Simulation summary

With DFT-r2SCAN, we obtain for intermetallic TiCo₃Al₂ (space group #123) (remark: doubtful) a ΔHf of -0.51 eV/atom.
With DFT-PBEsol, we obtain for InGaAl4P6 (space group P3m1) (-3% biaxial strain in the (0001) plane, other dimensions held) (remark: without LO-TO splitting) a highest Γ-point phonon frequency of 498 cm-1.
With SevenNet-0 (machine-learned potential), we obtain for mercury zinc selenide (Hg₃Zn₂Se₅) (space group #160) a ΔHf of -0.39 eV/atom.
With r2SCAN+rVV10, we obtain for Cd₃S₂Se₂Sn (space group #160) an electronic density of states near the Fermi level (within about 0.2 eV) of 0.083 states/eV per atom.
Calculations on cubic perovskite CaO₃Ti with DFT (LDA) yield a volume of 11.0 Å^3/atom. In the lab, CaO3Ti (Pnma) shows a volume of 11.18 Å³/atom (diffraction).
Calculations on HfTiNi3W (space group R3m) with vdW-DF2 yield an electronic density of states near the Fermi level (within about 0.4 eV) of 1.202 states/eV per atom.
With TPSS, we obtain for yttrium tungsten nitride (YWN₃) (space group #161) a calculated E_gap of 1.70 eV.
With r2SCAN+rVV10, we obtain for intermetallic TiCu₂Co₂ (space group #139) a volume of 12.1 Å^3/atom.
With DFT-r2SCAN, we obtain for intermetallic Fe₂RuAl₃ (space group #123) (remark: doubtful: it relaxed to a cell whose proportions differ from the given one's by over 8%) a ΔHf of -0.37 eV/atom.
With r2SCAN0, we obtain for B2AsP (space group R3m) (1 + 1 superlattice) a calculated E_gap of 2.59 eV.
With HSE06+D3(BJ), we obtain for PSb (space group #164) a calculated E_gap of 0.00 eV.
With DFT-HSE06, we obtain for intermetallic ScNi₄Pb (space group #65) (keeping the ScNi₄Ga lattice) an electronic density of states near the Fermi level (within about 0.2 eV) of 0.526 states/eV per atom.
With SevenNet-0 (machine-learned potential), we obtain for Cd₃Hg₂SeTe₄ (space group #160) (under biaxial strain of -1.6% in the (10-10) plane) a volume of 34.9 Å^3/atom.
Calculations on intermetallic LaLiBi₂ (space group #129) with DFT-r2SCAN yield a ΔHf of -0.90 eV/atom.
With rev-vdW-DF2, we obtain for intermetallic IrAl₂ (space group #71) an electronic density of states near the Fermi level (within about 0.2 eV) of 0.186 states/eV per atom, an avg. Fermi velocity vF of 7.675 10⁵ m/s, a Drude plasma energy ħω_p averaged over directions of 4.633 eV and an orientation-averaged ρλ product of 18.82 10⁻¹⁶ Ω m².
Calculations on Ga₄PSb₃ (space group #8) (-2.4% biaxial (001) strain at constant perpendicular cell length) with DFT-PBEsol yield a lowest zone-centre optic mode frequency (negative when imaginary) of 27.32 cm-1.
Calculations on SrMg2P2O8 (space group P-3) with DFT-PBEsol (remark: without LO-TO splitting) yield a highest Γ-point phonon frequency of 1168 cm-1.
Calculations on AgBr₃Fr₂I₃Lu (space group #42) with DFT-PBEsol (remark: doubtful: the cell and its end members may not have kept one structure) yield an excess enthalpy over a mechanical mixture of Fm-3m Fr₂LuAgBr₆ and Fm-3m Fr₂LuAgI₆ of 6.133 meV atom⁻¹.
With HSE12, we obtain for Ca₂HgNSb (space group #123) a calculated E_gap of 0.00 eV.
With DFT-r2SCAN, we obtain for SrBi2S4 (space group Cmcm) (remark: doubtful) a direction-averaged hole mass mh (harmonic mean) of 0.402 m_e.
Calculations on intermetallic NbRhCo₂ (space group #123) with DFT-HSE06 yield a lowest zone-centre optic mode frequency (negative when imaginary) of 160.6 cm-1.
Calculations on intermetallic RhPt₃ (space group #47) with DFT-r2SCAN yield an a-axis lattice constant of 2.763 Å, a length of lattice vector b of 3.903 Å, a unit-cell parameter c of 5.529 Å, a mass density of 19.17 g/cm^3 and a mean NN distance of 2.733 Å.
With PET-OMAD-S (machine-learned potential), we obtain for B1 MgSe (remark: without LO-TO splitting) a highest Γ-point phonon frequency of 189 cm-1.
With DFT-HSE06, we obtain for Ba₃CdN₂O (space group #123) (keeping the Ba₃CoN₂O lattice) a calculated lowest direct bandgap of 0.948 eV.